Calculated properties

## Sc3GeTe2 (space group Fddd, no. 70), (001) surface plane, d_slab = 18.0 Å
HSE06 results
work function φ: 3.6 eV

## K2ZnSi2O6 (space group C2221, no. 20), S_O defect (site 4 of 4), 1 of 24 replaced
PBEsol results
substitution energy E_sub: 2.7 eV

## ScRhCoIn (space group F-43m, no. 216), (110) surface plane, d_slab = 11.0 Å
r2SCAN results
remark: doubtful
DOS near EF (about ±0.2 eV): 0.606 states/eV per atom

## Mg3SnSe4 (space group I-42m)
HSEsol results
calculated direct band gap: 2.304 eV

## Bi2OSF2 (space group Pmc21, no. 26), (110) surface plane, d_slab = 3.4 Å
LDA results
calculated band gap Eg: 1.9 eV

## CaNi2P4 (space group Fddd, no. 70), (100) surface plane, d_slab = 3.8 Å
r2SCAN results
DOS near EF (about ±0.2 eV): 0.318 states/eV per atom

## Sc4IrCu2Zn (space group R-3m), neutral Sc vacancy (8-fold site), 32-atom cell
BEEF-vdW results
DOS near EF (about ±0.4 eV): 0.737 states/eV per atom

## La2Cu2AsP (space group C2/m, no. 12)
BEEF-vdW results
remark: doubtful: it includes the strain energy of another functional's geometry
mixing enthalpy with respect to P63/mmc LaCuP and P63/mmc LaCuAs: 2.012 meV/atom

## Y2MnAsO8 (space group I-4m2, no. 119), (100) surface plane, d_slab = 10.6 Å
r2SCAN results
maximum atom-resolved spin moment: 1.530 Bohr magnetons

## tetragonal potassium borohydride
SG4 results
mean atomic volume: 12 Å³/atom
observed: volume 12.01 Å³/atom (diffraction)

## Be8HfZr3 (space group Fmmm, no. 69)
r2SCAN results
ΔEf: -0.2 eV per atom

## 2H-ScCuO2 (space group P63/mmc, no. 194), Au_Sc defect, 1 of 8 replaced
HSE06 results
lattice parameter a: 3.232 angstrom
lattice parameter c: 11.43 angstrom
average of the 6 shortest interatomic distances from the doping site: 2.219 angstrom
ΔV_atom/V_atom: 1.051 %